Computed values

formula, space group, theory, volume [Å³ per atom], experiment
Cs₂TaCl₆, P3̄m1, MS1, 32.1, "Cs2TaCl6 (Fm-3m): volume 30.10 Å³/atom (200 K, diffraction)"